CaF2-type NiSi2, ε_biax = +3.6% in the (111) plane, all other strains zero | PBEsol | density of states within about 0.2 eV of the Fermi energy: 0.323 states/eV per atom | average electron speed at the Fermi level: 6.690 10⁵ m/s | intraband plasma frequency ωp (isotropic average): 5.741 eV | ab-plane unscreened plasma frequency: 5.875 eV | Drude plasma frequency for light polarized along c: 5.463 eV | product of resistivity and electron mean free path, averaged over directions: 12.04 10⁻¹⁶ Ω m² [measured: unstrained NiSi2 (Fm-3m): plasma energy = 4.6 eV (Drude fit to optical constants); unstrained NiSi2 (Fm-3m): plasma energy = 4.6 eV]
Zr3Ta2AlC2 in P3m1 | PBEsol | density of states within about 0.2 eV of the Fermi energy: 0.641 states/eV per atom
BaFe2PAs in I4mm, +1.5% strain along the [100] axis, no transverse cell relaxation | PBEsol | density of states within about 0.2 eV of the Fermi energy: 0.566 states/eV per atom | total energy per atom referenced to zero strain: 2.287 meV atom⁻¹ | uniaxial normal stress (compression negative): 2.725 GPa
Mg2Rh in C2/c | r2SCAN | density of states within about 0.2 eV of the Fermi energy: 0.431 states/eV per atom | intraband plasma frequency ωp (isotropic average): 4.626 eV | product of resistivity and electron mean free path, averaged over directions: 13.73 10⁻¹⁶ Ω m²
La3CoSn in Pm-3m, (111)-plane biaxial strain: +1.6% | r2SCAN | density of states within about 0.2 eV of the Fermi energy: 0.683 states/eV per atom | total energy per atom referenced to zero strain: 5.050 meV atom⁻¹ | mean in-plane normal stress in the tension-positive convention: 1.662 GPa
BaCaN4 in C2, ε_biax = -3% in the (001) plane, all other strains zero | WC | density of states within about 0.2 eV of the Fermi energy: 0.447 states/eV per atom
W2TiSi2C5 in R3m, uniaxially strained by +3% along [0001] | r2SCAN+rVV10 | density of states within about 0.2 eV of the Fermi energy: 0.327 states/eV per atom | total energy per atom referenced to zero strain: 11.52 meV atom⁻¹ | uniaxial normal stress (compression negative): 10.54 GPa
Ti2ZnN in P6_3/mmc, (0001)-plane biaxial strain: +1% | HSE06 | density of states within about 0.2 eV of the Fermi energy: 0.325 states/eV per atom | total energy per atom referenced to zero strain: 3.236 meV atom⁻¹ | mean in-plane normal stress in the tension-positive convention: 3.919 GPa
HfCo3Zn2 in P4/mmm, at the lattice parameters of VCo3Zn2 | PBEsol | density of states within about 0.2 eV of the Fermi energy: 0.484 states/eV per atom
MgPt2Al in P4/mmm | HSE06 | density of states within about 0.2 eV of the Fermi energy: 0.218 states/eV per atom | average electron speed at the Fermi level: 9.045 10⁵ m/s | Hill-averaged shear modulus GH: 71.57 GPa | VRH Young's modulus: 186.5 GPa | elastic constant C11: 253.5 GPa | elastic constant C12: 94.76 GPa
CaRhAl4Si2 in P4/mmm | r2SCAN | density of states within about 0.2 eV of the Fermi energy: 0.174 states/eV per atom
RhPt3 in P4/mmm | HSE06 | density of states within about 0.2 eV of the Fermi energy: 1.163 states/eV per atom
Hf3Pd in P4/mmm | HSE12s | density of states within about 0.2 eV of the Fermi energy: 0.922 states/eV per atom | average electron speed at the Fermi level: 3.139 10⁵ m/s | Hill-averaged shear modulus GH: 46.77 GPa | VRH Young's modulus: 124.3 GPa | elastic constant C11: 203.5 GPa | elastic constant C12: 61.94 GPa
BaAgAl in P4/nmm, at the lattice parameters of BaAgSn | r2SCAN | density of states within about 0.2 eV of the Fermi energy: 1.018 states/eV per atom | intraband plasma frequency ωp (isotropic average): 3.058 eV | ab-plane unscreened plasma frequency: 3.564 eV | Drude plasma frequency for light polarized along c: 1.625 eV | product of resistivity and electron mean free path, averaged over directions: 19.20 10⁻¹⁶ Ω m² | bulk resistivity × MFP, basal plane: 15.17 10⁻¹⁶ Ω m²
In3NAs2 in P3m1, uniaxially strained by -1.5% along [0001] | v2-sregTM | density of states within about 0.2 eV of the Fermi energy: 0.114 states/eV per atom
BaMgCu2 in R-3m, on the lattice of BaMgAu2 | r2SCAN | density of states within about 0.2 eV of the Fermi energy: 0.542 states/eV per atom | average electron speed at the Fermi level: 5.697 10⁵ m/s
MgAgSb in P6_3mc | HSE06 | density of states within about 0.2 eV of the Fermi energy: 0.084 states/eV per atom
BaCaZn2In2 in P-3m1 | AM05 | density of states within about 0.2 eV of the Fermi energy: 0.431 states/eV per atom
Zr2Ir3Cd2 in R-3m, uniaxially strained by -2.4% along [1-100] | rMS-RPBEl | density of states within about 0.2 eV of the Fermi energy: 0.505 states/eV per atom
SrCaPdGa in Amm2 | LDA | density of states within about 0.2 eV of the Fermi energy: 0.632 states/eV per atom | average electron speed at the Fermi level: 4.234 10⁵ m/s
YRuSi in P4/nmm | r2SCAN+rVV10 | density of states within about 0.2 eV of the Fermi energy: 0.589 states/eV per atom
Zr2CrN in R-3m | WC | density of states within about 0.2 eV of the Fermi energy: 1.115 states/eV per atom | average electron speed at the Fermi level: 2.325 10⁵ m/s | spin polarization around the Fermi energy: -12.79 % | largest atomic spin magnetic moment: 3.214 μ_B
SmBi2O4Cl in P4/mmm | HSE06 | density of states within about 0.2 eV of the Fermi energy: 0.294 states/eV per atom | spin polarization around the Fermi energy: 100 % | largest atomic spin magnetic moment: 4.978 μ_B
WOBr3 in C2/m, uniaxially strained by +2% along [100] | r2SCAN+rVV10 | density of states within about 0.2 eV of the Fermi energy: 0.893 states/eV per atom
TiWGe in P-62m | HSE03 | density of states within about 0.2 eV of the Fermi energy: 0.574 states/eV per atom
MgScGe2 in P4/mmm | HISS | density of states within about 0.2 eV of the Fermi energy: 0.364 states/eV per atom | Hill-averaged shear modulus GH: 24.19 GPa | VRH Young's modulus: 65.70 GPa | elastic constant C11: 92.33 GPa | elastic constant C12: 70.29 GPa | elastic constant C13: 52.94 GPa
CrB-type YSi in Cmcm, uniaxially strained by +1.6% along [100] | r2SCAN | density of states within about 0.2 eV of the Fermi energy: 0.475 states/eV per atom | average electron speed at the Fermi level: 4.784 10⁵ m/s | total energy per atom referenced to zero strain: 2.469 meV atom⁻¹ | uniaxial normal stress (compression negative): 2.297 GPa
NbW in Cmme | HSEsol | density of states within about 0.2 eV of the Fermi energy: 0.571 states/eV per atom | average electron speed at the Fermi level: 6.489 10⁵ m/s
K6Hg3O in C2/m, external pressure of 2 GPa | HSE06 | density of states within about 0.2 eV of the Fermi energy: 0.432 states/eV per atom
FeNi3 in I4/mmm, at the lattice parameters of FePd3 | r2SCAN | density of states within about 0.2 eV of the Fermi energy: 0.940 states/eV per atom | average electron speed at the Fermi level: 2.722 10⁵ m/s | spin polarization around the Fermi energy: -67.06 % | largest atomic spin magnetic moment: 3.435 μ_B [measured: unstrained Fe0.25Ni0.75 (Pm-3m): ordered moment = 3.1 μB (single crystal, for Fe, 300 K, atomically ordered, neutron scattering)]
CaAuAl4Ge2 in R-3m | r2SCAN | density of states within about 0.2 eV of the Fermi energy: 0.158 states/eV per atom
Be5Hf in P6/mmm | HISS | density of states within about 0.2 eV of the Fermi energy: 0.175 states/eV per atom